Simulation summary

SnAgBaNaSe4 (I-4) / r²SCAN (remark: without LO-TO splitting) / ω_max(Γ) 235 cm⁻¹
spinel Ge3N4 / DFT-LDA (remark: without LO-TO splitting) / ω_max(Γ) 862 cm⁻¹ [experiment: highest zone-centre phonon = 856 cm⁻¹ (powder, Raman spectroscopy)]
SnGeSe4 (C2/m) / PET-OMAD-S+D3(BJ) (machine-learned potential) (remark: doubtful: it relaxed to a cell whose proportions differ from the given one's by over 8%; without LO-TO splitting) / ω_max(Γ) 251 cm⁻¹
beta-PbO, -1% (100) biaxial strain / rVV10 (remark: without LO-TO splitting) / ω_max(Γ) 391 cm⁻¹